## RhNiAl2 (P4/mmm, no. 123)
PET-OMat-S (machine-learned potential) results
K0: 172 GPa

## KAlTe2 (I4/mcm), -1% biaxial strain in the (001) plane
PBE0 results
calculated energy gap: 2.99 eV

## 1T-hafnium diselenide, -3% biaxial strain in (0001), no Poisson relaxation
PBE0 results
remark: doubtful: the step to a band edge, which was taken from another method's bands, may not hold here
calculated energy gap: 1.06 eV
experiment: unstrained HfSe2 (CdI2 type, P-3m1): band gap 1.13 eV (indirect, optical absorption)

## rocksalt mercuric telluride (Fm-3m, no. 225)
DFT-PBEsol results
volume per atom: 27.1 Å³ per atom
experiment: HgTe (F-43m): volume 33.70 Å³/atom (diffraction)

## Al5P2As3 (Imm2, no. 44)
PBE0 results
calculated smallest direct gap: 2.690 eV

## cubic titanium trialuminide
DFT-PBE results
volume per atom: 15.8 Å³ per atom

## Ru4GeSi3 (R3), +0.75% uniaxial strain along [0001]
GW (G0W0 from PBE) results
remark: doubtful: the step to a band edge, which was taken from another method's bands, may not hold here
calculated energy gap: 0.28 eV

## Mg8S4Se3Te (P3m1, no. 156), +1.5% (0001) biaxial strain
DFT (r2SCAN) results
calculated smallest direct gap: 1.998 eV

## AlH3 (R-3c), -2.4% biaxial strain in the (0001) plane
DFT-PBEsol results
minimum optical phonon frequency ω_min at the Γ point (imaginary modes negative): 280.4 1/cm

## Zn2SeTe (Pm, no. 6), -1.5% (001) biaxial strain
DFT (r2SCAN) results
a: 7.096 angstrom
unit cell dimension b: 4.111 angstrom
unit-cell parameter c: 10.28 angstrom
density: 5.606 g cm⁻³
mean nearest-neighbour distance: 2.487 angstrom
shortest center-to-vertex distance in the Te coordination polyhedron: 2.591 angstrom

## Al6PAs3Sb2 (P3m1, no. 156)
DFT (LDA) results
reciprocal of the direction-averaged inverse hole effective mass: 0.253 m_0

## Al4NPAs2 (R3m, no. 160)
MACE-MPA-0 (machine-learned potential) results
Voigt–Reuss–Hill shear modulus: 27.06 GPa
polycrystalline Young's modulus (Hill): 73.43 GPa
C11: 105.1 GPa
C12: 68.65 GPa
C13: 61.58 GPa
C33: 199.1 GPa

## CSi7 (I-42m, no. 121)
MS2 results
calculated smallest direct gap: 0.808 eV

## indium(III) arsenide (P4/mmm, no. 123)
DFT (LDA) results
density of electronic states g(E) within roughly 0.2 eV on either side of the Fermi level: 0.515 states/eV per atom
average electron speed at the Fermi level: 10.94 10⁵ m/s

## PdCoNi (I4mm, no. 107), in the unit cell of FeCoNi
DFT-PBEsol results
mean nearest-neighbour distance: 2.358 angstrom
mean distance d_avg of the 14 nearest atoms from the Pd site: 2.598 angstrom

## wurtzite gallium(III) phosphide (P6_3mc, no. 186), -0.5% (0001) biaxial strain
HSE06@PBE results
calculated smallest direct gap: 2.120 eV
experiment: GaP (P63mc): band gap 2.19 eV (nanostructure, film, 10 K, photoluminescence excitation)